Calculated properties

Experiment gives AgO (C2/c) a volume of 13.31 Å³/atom (diffraction). We ran r²SCAN on AgO (space group C2/c) and found that its volume is 14.8 Å³ per atom.

We ran rev-vdW-DF2 on HfSn2S5Se (space group Cm) and found that its volume is 23.4 Å³ per atom.

When ordered Ba0.75Sr0.25SbH (space group P1) is calculated with PET-OMat-S (machine-learned potential), the volume is 28.6 Å³ per atom.

We ran HSE12 on CoCuPt2NiAl5 (space group Amm2) and found that its volume is 13.3 Å³ per atom.

We ran BLYP+D3(BJ) on AgBO2 (space group C2/c) and found that its volume is 12.3 Å³ per atom.

We ran GGA-PBEsol on Mo2As3 (space group P-6m2) and found that its volume is 17.4 Å³ per atom.

Experiment gives BaCu2O2 (I41/amd) a volume of 16.48 Å³/atom (diffraction). When BaCu2O2 (space group I41/amd) is calculated with PBEsol+D3(BJ), the volume is 15.5 Å³ per atom.

When Ca2Pd4InSn (space group P-3m1) is calculated with r²SCAN, the volume is 20.6 Å³ per atom.

When Ca3NiCu (space group P21/m) is calculated with GGA-PBEsol, the volume is 24.3 Å³ per atom.

We ran r2SCAN+rVV10 on Si2C (space group I-4m2) and found that its volume is 13.0 Å³ per atom.

When PbSnTe2 (space group R-3m) is calculated with GGA-PBEsol, the volume is 32.3 Å³ per atom.

When SrScCuTe3 (space group P21/m) is calculated with r²SCAN, the volume is 29.1 Å³ per atom.

When Rb3RhCl2F4 (space group C2/m) is calculated with SevenNet-0 (machine-learned potential), the volume is 26.1 Å³ per atom.

We ran r²SCAN on PbSn5Se2S4 (space group C2) and found that its volume is 26.2 Å³ per atom.

When ordered ZnS0.25Te0.75 (space group I-42m) is calculated with r²SCAN, the volume is 26.0 Å³ per atom.

When LaCo2Ga5 (space group Immm) is calculated with HSE, the volume is 16.8 Å³ per atom.

We ran GGA-PBEsol on ordered Cs0.5Rb1.5Te0.5S0.5Se2 (space group Cm) and found that its volume is 33.9 Å³ per atom.

We ran MACE-MPA-0 (machine-learned potential) on Zr3Ni4Ge4 (space group Immm) and found that its volume is 15.3 Å³ per atom.

When BiSeBr (space group P3m1) is calculated with HSE06+D3, the volume is 32.3 Å³ per atom.

In experiments on PrAlO3 (R-3c), the volume is 10.78 Å³/atom (diffraction). We ran GGA-PBEsol on cubic perovskite PrAlO3 and found that its volume is 10.4 Å³ per atom.

When ordered Ba0.375Ca0.125Sr0.5Cd (space group R3m) is calculated with PET-OMat-S (machine-learned potential) (remark: doubtful: it relaxed to a cell whose proportions differ from the given one's by over 8%), the volume is 40.2 Å³ per atom.

We ran BEEF-vdW on In3La2YGa3 (space group Amm2) and found that its volume is 25.6 Å³ per atom.

We ran GGA-PBEsol on ordered ZrAuAl0.75Ga0.25 (space group P-43m) and found that its volume is 20.3 Å³ per atom.

We ran r²SCAN on MgPd5Al4 (space group P4/mmm) and found that its volume is 14.5 Å³ per atom.